- SiO2 [Fd-3m], +1.2% [001] uniaxial strain: non-SCC DFTB (tight binding) volume per atom 16.2 Å3/atom; vs lab value: unstrained SiO2 (Fd-3m): volume = 15.04 Å³/atom (diffraction)
- Fe3GaO6 [R3]: DFT-PBE a-axis lattice constant 5.047 Å, lattice parameter c 13.82 Å, D_calc 5.444 g/cm3, nearest-neighbor distance averaged over all atoms 1.938 Å
- Re2Ta2SeTe7 [P3m1]: DFT (r2SCAN) DOS near E_F (about ±0.4 eV) 0.651 states/eV per atom
- Ga2TeSe [R3m], 8 GPa: SevenNet-0+D3(BJ) (machine-learned potential) (remark: without LO-TO splitting) ω_max(Γ) 337 cm⁻¹
- SnPdNi2 [Fm-3m]: PET-OMat-S (machine-learned potential) (remark: without LO-TO splitting) ω_max(Γ) 211 cm⁻¹
- Ga2PAs [P3m1], biaxially strained by +4.5% in the (0001) plane: GLLB-SC average electron effective mass 0.13 m_e
- Cu2InGaO4 [P2/m], -2% uniaxial strain along [100]: DFT (LDA) ΔE vs. the undeformed cell 2.796 meV/atom, applied uniaxial stress (σ > 0 for tension) -3.567 GPa
- KNbO3 [P4mm], +0.8% uniaxial strain along [100]: GW (G0W0@LDA) calculated energy band gap 2.85 eV
- Mo2CrN3 [P-3m1]: DFT-PBEsol DOS near E_F (about ±0.4 eV) 0.603 states/eV per atom
- TaNbN2 [P-6m2]: HSEsol calculated energy band gap 0.00 eV
- VMnTl2F7 [Imma]: PBE+U volume per atom 17.0 Å3/atom
- rutile SnO2 [P4_2/mnm], -3% [001] uniaxial strain: DFT-PBEsol volume per atom 12.1 Å3/atom; vs lab value: unstrained SnO2 (P42/mnm): volume = 11.97 Å³/atom (diffraction)
- ZrCl3 [P63/mcm], +0.75% uniaxial strain along [1-100]: DFT (LDA) (remark: doubtful) DOS near E_F (about ±0.2 eV) 0.374 states/eV per atom
- Ga3InTe2Se2 [P3m1], biaxially strained by +1% in the (0001) plane: PBE+D3(BJ) volume per atom 28.7 Å3/atom
- GaCl3, two-dimensional crystal: DFT-PBE calculated energy band gap 3.83 eV
- TiZrBa2O6 [Pmm2], +0.8% [100] uniaxial strain: DFT-PBEsol ΔE vs. the undeformed cell 0.645 meV/atom, applied uniaxial stress (σ > 0 for tension) 2.036 GPa
- VMo3Se8 [Imm2]: GFN1-xTB (tight binding) (remark: doubtful: it relaxed to a cell whose proportions differ from the given one's by over 8%) volume per atom 19.0 Å3/atom
- wurtzite GaN [P63mc], +1.5% biaxial strain in the (0001) plane: DFT-PBEsol volume per atom 11.6 Å3/atom; vs lab value: unstrained GaN (P63mc): volume = 11.52 Å³/atom (diffraction)
- WBaSb2 [I4/mmm]: DFT (r2SCAN) calculated energy band gap 0.00 eV
- YSc4N5 [I4/mmm]: LDA (VWN) DOS near E_F (about ±0.2 eV) 0.030 states/eV per atom
- HgS [P6_3mc]: SCAN (remark: doubtful: it includes the strain energy of another functional's geometry) heat of formation -0.16 eV/atom; vs lab value: HgS (phase not stated): formation enthalpy = -13.9 kcal/mol (298 K)
- Pt2BaTe3 [P4_12_12]: revPBE (remark: doubtful: it includes the strain energy of another functional's geometry) heat of formation -0.76 eV/atom
- SnTi5N6 [C2/m]: GFN1-xTB (tight binding) volume per atom 9.0 Å3/atom
- C, two-dimensional crystal: DFT-PBE (remark: doubtful) E_vac − E_F 4.24 eV
- GaInSb2 [P3m1], 2 GPa: DFT-PBE a-axis lattice constant 4.460 Å, lattice parameter c 7.377 Å, D_calc 5.594 g/cm3, nearest-neighbor distance averaged over all atoms 2.704 Å, shortest In–neighbor distance in the first coordination shell 2.783 Å, longest center-to-vertex distance in the In coordination polyhedron 2.828 Å
- GaIn3Se3S, two-dimensional crystal, biaxial in-plane strain ε = +2.4%: DFT (LDA) calculated energy band gap 1.29 eV
- Hf2LaKO6 [Amm2]: WC (remark: doubtful) hole effective mass (harmonic mean over directions) 1.380 m_e
- InS, sheet, -1.5% uniaxial strain in its plane, at right angles to a shortest lattice vector: HSE06@PBE calculated energy band gap 2.50 eV
- GaIn4ScN6 [P3m1]: SevenNet-0 (machine-learned potential) (remark: without LO-TO splitting) ω_max(Γ) 620 cm⁻¹
- Ti2Nb2CN3 [Cmmm]: PW91 DOS near E_F (about ±0.2 eV) 0.397 states/eV per atom
- Li5SbO [F-43m]: PBE0@PBE calculated minimum vertical band gap 2.115 eV
- ZnMg2O3 [Pmmm], 4.5 GPa: vdW-DF-C09 calculated minimum vertical band gap 2.777 eV